Relaxed structures from a DFT study of Ti on Si's site in ZrSiO4 (I41/amd)

They can include metastable forms and reference structures, such as a clean host or a free molecule. Learned potentials proposed many of the starting structures, and made any amorphous part.

A periodic cell (O64Si15TiZr16), relaxed in r2SCAN with forces of up to 0.38 eV/Å left:
96
Lattice="6.6226 -6.6226 5.988 6.6226 6.6226 5.988 -6.6226 -6.6226 5.988" pbc="T T T"
O -1.219 -1.643 2.667
O 1.22 -1.642 2.668
Si 0 -1.652 3.737
Zr 3.351 1.655 3.785
O 3.313 -2.874 4.171
O 3.325 -0.437 4.172
O 0 -2.875 4.808
O 0 -0.434 4.815
Zr -0.001 -4.967 5.238
Si 3.313 -1.655 5.242
O -4.535 -4.969 5.666
O -2.094 -4.968 5.673
O 2.094 -4.968 5.672
O 4.534 -4.966 5.665
O 2.103 1.656 5.724
O 4.546 1.655 5.685
O 2.091 -1.655 6.309
O 4.533 -1.645 6.309
Si -3.316 -4.968 6.743
Si 3.316 -4.968 6.742
Zr -0.001 -1.661 6.726
Zr 6.624 -1.617 6.693
Zr 6.624 4.927 6.696
Si 3.331 1.654 6.767
O 6.621 -6.277 7.015
O 6.625 -3.658 7.017
O 0 -6.185 7.151
O 0 -3.751 7.151
O 6.623 0.444 7.167
O 6.623 2.866 7.168
O -3.324 -6.188 7.813
O 3.324 -6.187 7.813
O -3.325 -3.749 7.814
O 3.324 -3.75 7.814
O 3.337 0.432 7.83
O 3.338 2.877 7.831
Zr -3.317 -8.276 8.23
Zr 3.318 -8.275 8.237
Si 0 -4.968 8.224
Ti 6.623 -4.968 8.233
Zr 3.316 -1.662 8.233
Si 6.623 1.655 8.245
O -1.223 -8.252 8.638
O 1.224 -8.252 8.637
O -1.223 -1.684 8.637
O 1.223 -1.684 8.637
O 5.404 -1.669 8.655
O 7.842 -1.668 8.655
O -1.212 -4.968 9.301
O 1.212 -4.968 9.3
O 5.404 1.654 9.316
O 7.841 1.654 9.317
O 5.314 -4.968 9.452
O 7.932 -4.972 9.452
Si 0 -8.259 9.7
Si 0 -1.677 9.7
Si 6.623 -1.661 9.726
Zr 3.316 1.655 9.742
Zr 9.929 1.655 9.739
Zr 3.273 -4.967 9.776
O 3.309 -9.499 10.16
O 3.299 -7.058 10.161
O 3.3 -2.876 10.159
O 9.945 -2.876 10.159
O 3.31 -0.438 10.159
O 9.937 -0.438 10.16
O -0.001 -9.487 10.742
O 0 -0.45 10.743
O 0 -7.044 10.783
O 0 -2.891 10.784
O 6.624 -2.88 10.801
O 6.623 -0.439 10.797
Zr 0 -11.591 11.174
Si 3.311 -8.278 11.228
Zr 0.001 -4.967 11.227
Si 3.311 -1.657 11.228
Si 9.935 -1.657 11.228
Zr 6.621 -4.969 11.284
O 2.077 -4.967 11.673
O 4.52 -4.967 11.714
O 2.091 -8.267 12.295
O 4.531 -8.278 12.296
O 2.091 -1.668 12.295
O 4.531 -1.659 12.296
O 8.716 -1.658 12.298
O 11.154 -1.669 12.297
Zr 6.621 -1.653 12.715
Si 3.292 -4.968 12.756
O 6.624 -6.194 13.162
O 6.624 -3.741 13.162
O 3.283 -6.191 13.818
O 3.284 -3.745 13.819
Zr 3.307 -8.283 14.219
Si 6.623 -4.968 14.222
O 5.396 -4.968 15.283
O 7.849 -4.968 15.283

A periodic cell (O64Si15TiZr16, charge +2), relaxed in r2SCAN with forces of up to 0.23 eV/Å left:
96
Lattice="6.6226 -6.6226 5.988 6.6226 6.6226 5.988 -6.6226 -6.6226 5.988" pbc="T T T"
O -1.254 -1.764 2.676
O 1.17 -1.531 2.651
Si -0.041 -1.601 3.748
Zr 3.389 1.691 3.894
O 3.265 -2.855 4.137
O 3.306 -0.417 4.204
O 0.022 -2.833 4.819
O -0.051 -0.376 4.827
Zr 0.026 -4.938 5.241
Si 3.292 -1.657 5.249
O 4.497 -4.907 5.626
O -2.133 -4.982 5.677
O 2.08 -4.928 5.678
O 4.594 1.678 5.723
O 2.165 1.646 5.799
O -4.692 -5.056 5.913
O 2.085 -1.657 6.338
O 4.521 -1.684 6.309
Si 3.311 -4.957 6.733
Zr -0.013 -1.641 6.747
Zr 6.604 -1.621 6.726
Zr 6.574 4.844 6.726
Si -3.29 -4.96 6.765
Si 3.401 1.653 6.819
O 6.28 -6.263 7.083
O -0.013 -6.155 7.149
O 6.694 -3.688 7.088
O -0.025 -3.726 7.16
O 6.634 0.434 7.175
O 6.66 2.837 7.168
O 3.274 -6.181 7.804
O -3.436 -3.742 7.83
O -3.538 -6.123 7.899
Ti 7.575 -5.02 7.875
O 3.371 -3.778 7.857
O 3.399 0.429 7.867
O 3.361 2.87 7.875
Zr -3.341 -8.291 8.237
Zr 3.287 -8.286 8.239
Si -0.024 -4.945 8.222
Zr 3.306 -1.66 8.25
Si 6.638 1.634 8.257
O 5.949 -5.815 8.421
O -1.252 -8.212 8.646
O 1.198 -8.234 8.647
O 1.214 -1.656 8.677
O 7.838 -1.668 8.681
O -1.23 -1.63 8.663
O 5.392 -1.645 8.653
O -1.235 -4.964 9.293
O 1.197 -4.95 9.306
O 5.422 1.664 9.332
O 7.86 1.658 9.312
O 7.919 -4.756 9.616
Si -0.026 -8.227 9.709
Zr 3.195 -4.982 9.697
Si 6.601 -1.662 9.737
Si -0.013 -1.634 9.743
Zr 3.342 1.647 9.726
Zr 9.922 1.675 9.698
O 3.329 -7.067 10.137
O 3.237 -9.532 10.211
O 3.313 -2.881 10.166
O 9.967 -2.845 10.168
O 3.26 -0.423 10.18
O 9.916 -0.4 10.161
O -0.032 -9.464 10.756
O -0.015 -7.023 10.797
O -0.023 -2.883 10.797
O 6.516 -2.881 10.818
O -0.02 -0.42 10.831
O 6.617 -0.428 10.803
Zr -0.108 -11.522 11.127
Si 3.292 -8.276 11.237
Zr 0.035 -4.971 11.242
Si 3.273 -1.653 11.239
Si 9.912 -1.627 11.232
Zr 6.743 -4.934 11.362
O 4.575 -4.963 11.506
O 2.125 -4.975 11.628
O 4.516 -8.298 12.307
O 2.074 -8.22 12.307
O 2.049 -1.669 12.31
O 8.685 -1.663 12.294
O 11.119 -1.663 12.316
O 4.483 -1.579 12.324
Si 3.389 -4.956 12.66
Zr 6.59 -1.614 12.716
O 6.662 -6.167 13.184
O 6.655 -3.72 13.18
O 3.36 -3.734 13.739
O 3.38 -6.16 13.756
Zr 3.302 -8.231 14.224
Si 6.658 -4.944 14.242
O 5.404 -4.934 15.268
O 7.858 -4.95 15.336

A periodic cell (O64Si15TiZr16, charge -2), relaxed in r2SCAN with forces of up to 0.19 eV/Å left:
96
Lattice="6.6226 -6.6226 5.988 6.6226 6.6226 5.988 -6.6226 -6.6226 5.988" pbc="T T T"
O -1.217 -1.636 2.667
O 1.219 -1.635 2.666
Si 0.001 -1.651 3.733
Zr 3.317 1.655 3.803
O 3.307 -2.876 4.171
O 3.322 -0.447 4.175
O 0.002 -2.877 4.798
O 0.001 -0.45 4.824
Zr 0.001 -4.966 5.239
Si 3.308 -1.661 5.241
O -4.514 -4.966 5.657
O -2.088 -4.964 5.68
O 2.09 -4.965 5.681
O 4.516 -4.963 5.655
O 4.545 1.658 5.69
O 2.109 1.658 5.76
O 2.09 -1.662 6.308
O 4.522 -1.649 6.306
Si -3.313 -4.966 6.746
Si 3.317 -4.965 6.747
Zr -0.001 -1.659 6.719
Zr 6.623 -1.654 6.677
Zr 6.623 4.956 6.676
Si 3.342 1.656 6.779
O 6.62 -6.285 6.963
O 6.627 -3.659 6.975
O -0.001 -6.186 7.154
O 0 -3.754 7.155
O 6.621 0.44 7.168
O 6.622 2.87 7.172
O -3.327 -6.186 7.81
O 3.33 -6.185 7.812
O -3.327 -3.748 7.814
O 3.329 -3.749 7.816
O 3.35 0.431 7.839
O 3.352 2.877 7.843
Zr -3.322 -8.269 8.232
Zr 3.323 -8.269 8.236
Si -0.001 -4.97 8.231
Ti 6.618 -4.978 8.234
Zr 3.322 -1.666 8.232
Si 6.622 1.653 8.238
O -1.223 -8.239 8.629
O 1.223 -8.238 8.627
O -1.224 -1.696 8.627
O 1.224 -1.697 8.625
O 5.405 -1.67 8.658
O 7.842 -1.669 8.656
O -1.216 -4.971 9.299
O 1.216 -4.97 9.297
O 5.404 1.652 9.313
O 7.838 1.653 9.314
O 5.308 -4.968 9.502
O 7.934 -4.97 9.497
Si 0.001 -8.248 9.689
Si 0.001 -1.687 9.686
Si 6.624 -1.657 9.723
Zr 3.314 1.655 9.748
Zr 9.93 1.655 9.746
Zr 3.304 -4.968 9.794
O 3.313 -9.499 10.159
O 3.299 -7.067 10.163
O 3.299 -2.866 10.16
O 9.943 -2.866 10.16
O 3.314 -0.436 10.163
O 9.93 -0.436 10.164
O 0.001 -9.482 10.708
O 0.002 -0.455 10.706
O 0.001 -7.045 10.778
O 0.001 -2.889 10.776
O 6.625 -2.858 10.812
O 6.625 -0.432 10.791
Zr 0.001 -11.591 11.191
Si 3.314 -8.283 11.228
Zr -0.001 -4.967 11.227
Si 3.314 -1.655 11.229
Si 9.931 -1.655 11.229
Zr 6.622 -4.967 11.267
O 2.078 -4.965 11.679
O 4.514 -4.964 11.75
O 2.101 -8.27 12.294
O 4.532 -8.286 12.293
O 2.099 -1.67 12.294
O 4.534 -1.656 12.293
O 8.714 -1.655 12.298
O 11.145 -1.671 12.294
Zr 6.622 -1.653 12.709
Si 3.28 -4.966 12.768
O 6.622 -6.201 13.17
O 6.623 -3.735 13.173
O 3.272 -6.192 13.827
O 3.271 -3.744 13.831
Zr 3.302 -8.288 14.22
Si 6.622 -4.97 14.222
O 5.389 -4.97 15.273
O 7.855 -4.969 15.273

A periodic cell (O64Si15TiZr16, charge -1, atomic moments summing to 0.9 μB), relaxed in r2SCAN with forces of up to 0.29 eV/Å left:
96
Lattice="6.6226 -6.6226 5.988 6.6226 6.6226 5.988 -6.6226 -6.6226 5.988" pbc="T T T"
O -1.22 -1.641 2.666
O 1.221 -1.64 2.667
Si 0 -1.655 3.733
Zr 3.314 1.651 3.799
O 3.309 -2.879 4.17
O 3.327 -0.449 4.17
O 0.001 -2.885 4.798
O 0 -0.455 4.826
Zr 0 -4.972 5.236
Si 3.311 -1.661 5.239
O 4.517 -4.97 5.649
O -4.516 -4.972 5.65
O -2.087 -4.971 5.678
O 2.088 -4.972 5.678
O 4.549 1.652 5.688
O 2.106 1.652 5.76
O 2.09 -1.662 6.306
O 4.525 -1.647 6.307
Si -3.316 -4.972 6.743
Si 3.317 -4.971 6.743
Zr -0.001 -1.663 6.721
Zr 6.623 -1.659 6.676
Zr 6.624 4.96 6.677
Si 3.343 1.651 6.778
O 6.621 -6.289 6.946
O 6.625 -3.654 6.95
O 0.001 -6.186 7.148
O 0.001 -3.756 7.147
O 6.622 0.436 7.167
O 6.623 2.867 7.169
O -3.33 -6.192 7.81
O 3.331 -6.191 7.81
O -3.331 -3.752 7.81
O 3.33 -3.752 7.811
O 3.351 0.426 7.838
O 3.352 2.876 7.839
Zr -3.321 -8.274 8.229
Zr 3.322 -8.273 8.234
Si 0 -4.971 8.227
Ti 6.622 -4.974 8.23
Zr 3.323 -1.671 8.23
Si 6.623 1.651 8.238
O -1.224 -8.242 8.626
O 1.225 -8.241 8.626
O -1.226 -1.701 8.625
O 1.226 -1.701 8.625
O 5.403 -1.678 8.654
O 7.843 -1.678 8.654
O -1.216 -4.971 9.296
O 1.217 -4.971 9.295
O 5.406 1.65 9.315
O 7.839 1.65 9.317
O 5.307 -4.972 9.516
O 7.938 -4.975 9.515
Si 0.001 -8.25 9.687
Si 0 -1.692 9.684
Si 6.623 -1.665 9.721
Zr 3.315 1.652 9.745
Zr 9.93 1.652 9.741
Zr 3.31 -4.971 9.79
O 3.314 -9.503 10.158
O 3.298 -7.069 10.158
O 3.298 -2.871 10.157
O 9.946 -2.871 10.157
O 3.314 -0.44 10.158
O 9.932 -0.439 10.159
O 0 -9.488 10.703
O 0 -0.455 10.703
O 0 -7.044 10.776
O 0 -2.897 10.775
O 6.624 -2.866 10.813
O 6.623 -0.436 10.787
Zr 0.001 -11.594 11.189
Si 3.313 -8.284 11.226
Zr 0 -4.97 11.225
Si 3.314 -1.658 11.226
Si 9.933 -1.658 11.226
Zr 6.621 -4.971 11.268
O 2.074 -4.971 11.676
O 4.517 -4.971 11.75
O 2.099 -8.269 12.294
O 4.532 -8.286 12.293
O 2.099 -1.674 12.293
O 4.533 -1.657 12.293
O 8.714 -1.657 12.295
O 11.146 -1.675 12.295
Zr 6.622 -1.656 12.708
Si 3.279 -4.971 12.766
O 6.624 -6.204 13.167
O 6.624 -3.738 13.167
O 3.27 -6.197 13.826
O 3.27 -3.746 13.827
Zr 3.301 -8.292 14.218
Si 6.623 -4.971 14.219
O 5.392 -4.971 15.274
O 7.854 -4.971 15.274

A periodic cell (O168Si41TiZr42), relaxed in r2SCAN with forces of up to 0.10 eV/Å left:
252
Lattice="-13.2452 0 5.988 -6.6226 -13.2452 0 3.3113 3.3113 14.9701" pbc="T T T"
O -4.528 -8.262 0.313
Si -3.309 -4.967 0.747
O -6.626 -12.897 1.033
O -6.625 -10.284 1.034
O -9.927 -12.809 1.828
O -3.311 -6.187 1.82
O -3.309 -3.747 1.82
Ti -6.627 -11.591 2.243
Si -6.621 -4.949 2.246
Zr -3.306 -1.653 2.247
O -7.842 -8.286 2.663
O -5.403 -8.284 2.663
O -5.399 -1.649 2.672
O -1.219 -1.648 2.664
O -12.052 -11.589 3.325
O -7.84 -4.96 3.317
O -5.402 -4.958 3.317
O -7.93 -11.589 3.457
Si -6.623 -8.279 3.736
Zr -9.932 -4.969 3.742
Zr -3.31 -4.966 3.739
Si -6.618 -1.653 3.745
Zr -9.982 -11.589 3.792
O -9.949 -9.495 4.179
O -9.931 -7.057 4.169
O -3.315 -7.056 4.167
O -9.926 -2.878 4.162
O -3.307 -2.877 4.168
O -3.327 -0.439 4.178
O -13.249 -9.507 4.817
O -6.622 -9.498 4.816
O -13.244 -7.071 4.815
O -6.623 -7.058 4.809
O -6.619 -2.874 4.815
O -6.624 -0.435 4.819
O -0.001 -0.437 4.817
Zr -13.265 -11.594 5.248
Si -9.937 -8.273 5.246
Zr -13.244 -4.99 5.238
Zr -6.623 -4.966 5.236
Si -9.927 -1.66 5.235
Si -3.314 -1.661 5.244
Zr -6.625 -11.59 5.291
O -17.783 -11.59 5.662
O -15.347 -11.591 5.672
O -11.174 -11.588 5.688
O -8.731 -11.587 5.722
O -11.154 -4.97 5.663
O -8.714 -4.966 5.664
O -4.531 -4.965 5.661
O -2.091 -4.965 5.661
O -15.335 -8.285 6.311
O -11.156 -8.275 6.319
O -8.716 -8.278 6.317
O -4.53 -8.279 6.314
O -11.149 -1.672 6.301
O -8.712 -1.653 6.311
O -4.532 -1.66 6.317
O -2.093 -1.654 6.315
Si -16.567 -11.59 6.745
Zr -13.246 -8.29 6.741
Zr -6.624 -8.273 6.735
Si -9.934 -4.966 6.736
Si -3.311 -4.965 6.732
Zr -13.243 -1.705 6.692
Zr -6.623 -1.657 6.739
Si -9.956 -11.587 6.767
O -13.247 -10.375 7.168
O -6.624 -10.367 7.174
O -13.246 -6.206 7.162
O -6.626 -6.187 7.155
O -13.244 -3.774 7.158
O -6.627 -3.748 7.157
O -6.625 0.433 7.167
O -0.001 0.435 7.174
O -16.57 -10.37 7.816
O -9.958 -10.365 7.834
O -9.934 -6.185 7.81
O -3.311 -6.184 7.803
O -9.935 -3.747 7.809
O -3.312 -3.746 7.805
O -9.946 0.435 7.816
O -3.336 0.436 7.832
Si -13.233 -11.594 8.239
Zr -16.56 -8.28 8.232
Zr -9.936 -8.275 8.24
Zr -3.31 -8.277 8.231
Si -13.245 -4.987 8.234
Si -6.626 -4.968 8.229
Zr -9.937 -1.654 8.233
Zr -3.313 -1.652 8.237
Si 0.002 1.656 8.244
O -14.467 -8.284 8.661
O -12.027 -8.281 8.664
O -7.843 -8.276 8.659
O -5.403 -8.277 8.657
O -7.844 -1.656 8.658
O -5.406 -1.657 8.66
O -1.219 -1.656 8.656
O -12.025 -1.648 8.652
O -14.446 -11.591 9.315
O -12.017 -11.59 9.314
O -14.464 -4.977 9.305
O -12.026 -4.978 9.306
O -7.844 -4.968 9.303
O -5.406 -4.967 9.296
O -1.218 1.656 9.312
O 1.225 1.656 9.306
O -18.567 -11.592 9.443
Zr -9.931 -11.586 9.742
Si -13.248 -8.282 9.734
Si -6.623 -8.278 9.73
Zr -9.935 -4.965 9.729
Zr -3.311 -4.958 9.716
Si -13.245 -1.655 9.725
Si -6.625 -1.653 9.731
Si 0.001 -1.656 9.728
Zr -16.513 -11.59 9.777
O -3.313 -7.054 10.146
O -3.311 -2.867 10.149
O -16.543 -9.495 10.165
O -9.931 -9.493 10.165
O -9.933 -7.056 10.158
O -9.938 -2.877 10.156
O -9.918 -0.44 10.166
O -3.309 -0.431 10.161
O -13.243 -9.5 10.809
O -6.623 -9.498 10.803
O -13.247 -7.061 10.805
O -6.624 -7.058 10.802
O -13.244 -2.876 10.797
O -6.626 -2.873 10.802
O -6.622 -0.435 10.805
O 0.001 -0.437 10.801
Si -16.554 -8.272 11.231
Si -9.933 -8.272 11.233
Si -3.315 -8.275 11.213
Zr -13.245 -4.968 11.224
Zr -6.624 -4.964 11.221
Si -9.931 -1.661 11.233
Si -3.31 -1.652 11.228
Zr -6.606 1.655 11.234
Zr 0.004 1.654 11.228
O -8.715 -4.967 11.65
O -4.533 -4.939 11.626
O -2.089 -4.939 11.626
O 2.094 1.626 11.632
O -17.76 -11.591 11.709
O -15.318 -11.591 11.674
O -11.154 -4.967 11.652
O -4.522 1.661 11.658
O -2.086 1.661 11.656
O -15.335 -8.273 12.304
O -11.152 -8.273 12.305
O -8.714 -8.273 12.305
O -4.536 -8.276 12.285
O -11.152 -1.656 12.304
O -8.712 -1.662 12.305
O -4.529 -1.648 12.299
O -2.089 -1.649 12.298
Zr -13.244 -8.278 12.727
Zr -6.629 -8.277 12.725
Si -9.933 -4.967 12.723
Si -3.311 -4.943 12.692
Zr -13.245 -1.66 12.723
Zr -6.621 -1.657 12.725
Zr 0.002 -1.657 12.722
Si -3.302 1.665 12.729
Si -9.911 1.653 12.753
O -6.618 -10.37 13.147
O -13.241 -6.186 13.145
O -6.621 -6.185 13.144
O -13.241 -3.747 13.144
O -6.626 -3.747 13.143
O -0.002 0.435 13.144
O -13.231 -10.369 13.153
O -6.608 0.435 13.151
O -3.312 -6.169 13.737
O -16.528 -10.37 13.817
O -9.928 -10.362 13.8
O -9.933 -6.186 13.796
O -9.933 -3.75 13.797
O -3.31 -3.727 13.774
O -9.904 0.43 13.818
O -3.306 0.445 13.799
Zr -9.935 -8.273 14.225
Zr -3.316 -8.278 14.17
Si -13.241 -4.966 14.217
Si -6.627 -4.965 14.216
Zr -9.929 -1.663 14.225
Zr -3.308 -1.637 14.219
Si -6.611 1.655 14.223
Si -0.002 1.653 14.217
O -14.464 -8.276 14.646
O -12.026 -8.276 14.648
O -5.405 -8.278 14.644
O -12.024 -1.657 14.645
O -7.837 -1.663 14.647
O -5.398 -1.656 14.645
O -1.218 -1.652 14.644
O -7.844 -8.277 14.652
O -14.462 -4.965 15.284
O -12.024 -4.967 15.291
O -7.844 -4.972 15.292
O -5.406 -4.952 15.283
O 1.219 1.638 15.284
O -7.828 1.653 15.294
O -5.393 1.657 15.296
O -1.218 1.662 15.293
Si -13.246 -8.278 15.719
Si -6.623 -8.278 15.725
Zr -9.932 -4.969 15.718
Zr -3.311 -4.92 15.67
Si -6.617 -1.66 15.719
Zr -9.922 1.646 15.719
Zr -3.305 1.666 15.724
O -16.557 -9.5 16.141
O -9.942 -9.493 16.147
O -9.943 -7.058 16.146
O -9.932 -2.884 16.142
O -3.309 -2.85 16.138
O -9.931 -0.449 16.145
O -3.309 -0.418 16.145
O -13.247 -9.499 16.791
O -13.248 -7.058 16.791
O -6.616 -7.059 16.799
O -13.243 -2.875 16.788
O -6.617 -2.878 16.793
O -6.617 -0.44 16.79
Si -9.953 -8.275 17.219
Zr -13.243 -4.966 17.209
Zr -6.62 -4.971 17.216
Si -9.932 -1.667 17.217
Zr -6.614 1.652 17.212
O -11.152 -4.973 17.64
O -8.713 -4.974 17.64
O -8.707 1.626 17.62
O -4.526 1.66 17.643
O -15.34 -8.276 18.273
O -11.172 -8.278 18.291
O -11.152 -1.67 18.288
O -8.712 -1.671 18.288
Zr -13.252 -8.279 18.713
Si -9.933 -4.979 18.712
Si -9.929 1.63 18.686
O -13.249 -6.186 19.134
O -13.239 -3.747 19.13
O -6.624 2.873 19.134
O -9.932 2.857 19.728
O -9.931 0.414 19.765
Si -13.24 -4.965 20.204
O -12.023 -1.66 20.633

A periodic cell (O168Si41TiZr42, charge +2), relaxed in r2SCAN:
252
Lattice="-13.2452 0 5.988 -6.6226 -13.2452 0 3.3113 3.3113 14.9701" pbc="T T T"
O -4.541 -8.257 0.326
Si -3.315 -4.978 0.742
O -6.947 -12.896 1.094
O -6.556 -10.308 1.092
O -9.972 -12.816 1.807
O -3.314 -6.193 1.821
O -3.325 -3.763 1.819
Ti -5.676 -11.632 1.88
Si -6.623 -4.954 2.249
Zr -3.321 -1.687 2.236
O -7.3 -12.429 2.427
O -7.841 -8.283 2.655
O -5.401 -8.312 2.687
O -1.232 -1.766 2.665
O -5.405 -1.652 2.675
O -12.063 -11.596 3.32
O -7.842 -4.966 3.323
O -5.406 -4.963 3.323
O -5.309 -11.409 3.619
Zr -10.063 -11.609 3.694
Si -6.635 -8.308 3.744
Zr -3.318 -4.962 3.746
Si -6.625 -1.657 3.747
Zr -9.931 -4.971 3.751
O -3.288 -0.434 4.142
O -9.924 -9.521 4.151
O -9.936 -7.074 4.155
O -3.319 -7.053 4.17
O -9.927 -2.865 4.184
O -3.33 -2.873 4.162
O -13.254 -9.531 4.808
O -6.702 -9.532 4.819
O -13.252 -7.093 4.814
O -6.619 -7.082 4.815
O -6.636 -2.871 4.824
O -6.627 -0.431 4.815
O -0.034 -0.386 4.82
Si -9.934 -8.295 5.226
Zr -13.245 -5.016 5.226
Zr -6.625 -4.974 5.233
Si -3.308 -1.652 5.23
Zr -13.242 -11.603 5.261
Si -9.953 -1.643 5.253
Zr -6.485 -11.578 5.379
O -8.666 -11.596 5.498
O -11.125 -11.602 5.637
O -15.38 -11.617 5.665
O -11.158 -4.981 5.664
O -8.718 -4.968 5.665
O -4.536 -4.963 5.661
O -2.093 -4.954 5.657
O -17.939 -11.687 5.905
O -15.349 -8.325 6.318
O -11.157 -8.305 6.297
O -8.718 -8.271 6.302
O -4.536 -8.3 6.312
O -11.175 -1.661 6.327
O -2.084 -1.662 6.296
O -8.742 -1.597 6.34
O -4.53 -1.633 6.299
Si -9.848 -11.593 6.661
Zr -13.247 -8.3 6.732
Zr -6.632 -8.26 6.739
Si -9.939 -4.974 6.735
Si -3.313 -4.957 6.73
Zr -13.274 -1.806 6.731
Zr -6.622 -1.667 6.735
Si -16.535 -11.601 6.753
O -13.247 -10.391 7.149
O -6.582 -10.374 7.196
O -13.251 -6.23 7.162
O -6.627 -6.184 7.153
O -13.233 -3.814 7.159
O -6.636 -3.745 7.157
O -6.626 0.433 7.153
O 0.039 0.441 7.201
O -9.85 -10.377 7.743
O -3.224 0.441 7.747
O -16.686 -10.386 7.823
O -9.938 -6.191 7.807
O -3.315 -6.176 7.802
O -9.951 -3.748 7.808
O -3.314 -3.735 7.799
O -10.147 0.48 7.885
Si -13.216 -11.6 8.232
Zr -16.561 -8.252 8.243
Zr -9.934 -8.284 8.212
Zr -3.308 -8.264 8.239
Si -13.248 -5.023 8.245
Si -6.63 -4.964 8.229
Zr -3.305 -1.647 8.217
Zr -9.941 -1.688 8.256
Si 0.044 1.656 8.281
O -12.029 -8.305 8.648
O -7.84 -8.28 8.644
O -12.057 -1.552 8.641
O -5.408 -1.642 8.645
O -14.469 -8.303 8.654
O -5.399 -8.272 8.661
O -1.211 -1.656 8.651
O -7.852 -1.633 8.662
O -14.449 -11.596 9.29
O -11.99 -11.593 9.284
O -14.47 -4.984 9.307
O -12.028 -4.988 9.308
O -7.852 -4.962 9.299
O -5.41 -4.964 9.296
O -1.187 1.657 9.324
O 1.264 1.658 9.338
Zr -9.896 -11.589 9.697
Si -13.246 -8.29 9.726
Si -6.625 -8.277 9.724
Zr -9.936 -4.981 9.736
Zr -3.315 -4.942 9.713
Si 0.005 -1.655 9.731
Si -13.27 -1.614 9.733
Si -6.621 -1.643 9.729
Zr -16.456 -11.573 9.884
O -9.933 -9.507 10.127
O -9.941 -7.067 10.143
O -3.296 -7.038 10.146
O -3.312 -2.855 10.139
O -3.306 -0.421 10.13
O -16.505 -9.49 10.179
O -9.959 -2.869 10.152
O -9.916 -0.432 10.184
O -13.244 -9.509 10.802
O -6.626 -9.494 10.802
O -13.249 -7.065 10.794
O -6.641 -7.055 10.794
O -6.627 -2.865 10.797
O -13.212 -2.843 10.801
O -6.615 -0.422 10.801
O 0.013 -0.437 10.805
Si -16.552 -8.264 11.24
Si -9.948 -8.291 11.207
Si -3.303 -8.257 11.206
Zr -13.246 -4.961 11.222
Zr -6.629 -4.956 11.216
Si -9.931 -1.662 11.245
Si -3.31 -1.637 11.214
Zr -6.55 1.655 11.243
Zr 0.019 1.653 11.245
O -11.156 -4.969 11.649
O -8.72 -4.965 11.644
O -4.537 -4.931 11.626
O -2.092 -4.936 11.634
O -4.498 1.662 11.641
O -2.07 1.664 11.645
O -15.261 -11.588 11.707
O 2.108 1.674 11.683
O -17.683 -11.61 11.794
O -15.338 -8.259 12.315
O -11.16 -8.291 12.286
O -8.73 -8.289 12.285
O -4.546 -8.254 12.26
O -8.707 -1.668 12.31
O -11.149 -1.636 12.317
O -4.528 -1.635 12.289
O -2.089 -1.641 12.286
Zr -13.246 -8.275 12.718
Zr -6.67 -8.27 12.697
Si -9.936 -4.969 12.721
Si -3.319 -4.919 12.693
Zr -13.24 -1.668 12.731
Zr -6.616 -1.655 12.727
Zr -0.002 -1.666 12.722
Si -3.284 1.664 12.72
Si -9.822 1.65 12.823
O -13.243 -6.184 13.138
O -6.631 -6.183 13.13
O -13.241 -3.747 13.141
O -6.624 -3.745 13.145
O -0.001 0.431 13.144
O -13.214 -10.368 13.161
O -6.618 -10.364 13.16
O -6.591 0.438 13.159
O -3.331 -6.155 13.743
O -9.921 -10.364 13.794
O -9.935 -6.192 13.791
O -9.931 -3.754 13.799
O -3.316 -3.72 13.786
O -3.298 0.445 13.792
O -16.477 -10.362 13.858
O -9.841 0.424 13.868
Zr -3.425 -8.208 14.106
Zr -9.945 -8.279 14.209
Si -13.244 -4.968 14.214
Si -6.628 -4.97 14.21
Zr -9.922 -1.668 14.242
Zr -3.309 -1.633 14.212
Si -0.007 1.648 14.217
Si -6.597 1.657 14.234
O -14.463 -8.27 14.643
O -12.023 -8.272 14.642
O -7.86 -8.259 14.647
O -5.437 -8.239 14.608
O -5.394 -1.651 14.649
O -1.218 -1.666 14.636
O -12.016 -1.662 14.653
O -7.832 -1.66 14.653
O -14.464 -4.964 15.286
O -12.028 -4.969 15.292
O -7.838 -4.986 15.296
O -5.406 -4.977 15.282
O 1.209 1.615 15.293
O -7.809 1.656 15.32
O -5.383 1.655 15.308
O -1.222 1.651 15.292
Si -13.244 -8.276 15.706
Si -6.633 -8.281 15.705
Zr -9.937 -4.972 15.713
Zr -3.32 -4.913 15.697
Si -6.612 -1.655 15.722
Zr -3.306 1.655 15.719
Zr -9.897 1.651 15.769
O -9.949 -9.502 16.143
O -9.949 -7.061 16.144
O -3.305 -2.859 16.145
O -3.31 -0.425 16.146
O -16.536 -9.489 16.157
O -9.928 -2.889 16.15
O -9.928 -0.445 16.175
O -13.242 -9.491 16.791
O -13.245 -7.065 16.792
O -6.572 -7.093 16.819
O -13.246 -2.876 16.792
O -6.612 -2.878 16.792
O -6.618 -0.441 16.805
Si -9.971 -8.282 17.201
Zr -13.252 -4.959 17.206
Zr -6.621 -4.955 17.207
Si -9.931 -1.674 17.228
Zr -6.609 1.643 17.225
O -11.163 -4.995 17.641
O -8.715 -4.996 17.639
O -8.7 1.665 17.67
O -4.535 1.666 17.652
O -15.35 -8.258 18.307
O -11.169 -8.284 18.295
O -11.152 -1.683 18.299
O -8.711 -1.682 18.3
Zr -13.242 -8.288 18.655
Si -9.939 -4.996 18.705
Si -9.921 1.669 18.744
O -13.235 -3.776 19.129
O -13.297 -6.236 19.17
O -6.656 2.899 19.157
O -9.929 0.419 19.789
O -9.928 2.887 19.825
Si -13.257 -4.986 20.212
O -12.023 -1.671 20.636
